Experiment gives CaC2 (P-1) at ambient pressure a volume of 16.32 Å³/atom (diffraction).
Q: What does DFT-PBEsol give for calcium dicarbide-I [I4/mmm] (P = 20 GPa)?
A: The volume per atom is 12.4 Å³/atom.

Q: What does DFT-PBEsol give for NaCl-type caesium fluoride ((001) plane strained biaxially by -3%, remaining dimensions unchanged)?
A: The average electron effective mass is 0.57 m_e.